DFT results

formula & symmetry & system & theory & remark & result & experiment \\
\hline
CuAl$_3$P$_2$Se$_2$ & P$\bar{4}$m2, no. 115 & $\mathrm{S_{P}}$ center, substitution level 1/8 & WC & doubtful & net spin moment of the cell 0.323 μB; largest spin moment on one atom 0.029 μB & - \\
BaScCuSe$_3$ & Cmcm, no. 63 & $\mathrm{I_{Se}}$ center (4-fold site), substitution level 1/18 & DFT-HSE06 & - & substitution energy 1.98 eV & - \\
CaYPd$_6$ & P$\bar{6}$m2, no. 187 & neutral $\mathrm{H_{i}}$ center, supercell size: 24 atoms, reference: pure elements & r²SCAN+SOC & - & formation energy -0.61 eV & - \\
Al7As6Sb & R3m & neutral H interstitial, 42-atom cell, from the pure elements & MS1 & doubtful: it includes the strain energy of another functional's geometry & formation energy 1.62 eV & - \\
Fe$_5$Pt$_4$Ni (110) & Pmmm, no. 47 & 6.5 Å thick & EAM (force field) & - & surface energy 2.32 J/m² & - \\
CdZn$_4$SSe$_4$ (100) & I$\bar{4}$m2, no. 119 & 6.0 Å thick & DFT-HSE06 & - & theoretical band gap 2.57 eV & - \\
Ca6Ag16N & Im-3m & Cd substituting for Ca, 1 in 12 & DFT-r2SCAN & - & lattice constant a 9.763 Å; mean distance from the doped site to its nearest neighbour 2.920 Å; change in volume per atom -0.514 % & - \\
HfPo (11$\bar{2}$0) & P6$_3$/mmc, no. 194 & 3.7 Å thick & DFT-r2SCAN & - & density of states within about 0.4 eV of the Fermi level 1.307 states/eV per atom & - \\
KTlSe$_3$ (110) & Cmc2$_1$, no. 36 & 6.0 Å thick & HISS+SOC & - & theoretical band gap 2.59 eV & - \\
(100) tetragonal CaTaNO2 surface & I4/mcm, tetragonal & 5.4 Å slab & DFT-HSE06 & - & theoretical band gap 3.68 eV & bulk CaTaNO2 (alloy, Pnma): band gap 2.6 eV \\
Pt3Ag5 & P4/mmm & (110) surface, 9.9 Å film & DFT-r2SCAN & - & surface energy 1.33 J/m² & - \\
TiV$_2$ & Fd$\bar{3}$m, no. 227 & - & MVS & - & density of states within about 0.4 eV of the Fermi level 2.276 states/eV per atom & - \\
Pt$_5$In$_2$ & Cccm, no. 66 & neutral $\mathrm{In_{Pt}}$ center (site 1 of 3), 28-atom simulation cell, Pt-rich chemical potentials & DFT-PBEsol & - & formation energy 1.27 eV & - \\
Nb$_3$Si$_2$ & P4/mbm, no. 127 & $\mathrm{Mn_{Nb}}$ center (6-fold site), substitution level 1/18 & DFT-HSE06 & - & substitution energy 1.53 eV & - \\
WSTe & R3m & - & HSE06+D3 & - & theoretical smallest direct gap 2.136 eV & - \\
LuGaO3 & R-3c & - & DFT-r2SCAN & - & hole mass (harmonic mean over directions) 1.430 m_e & - \\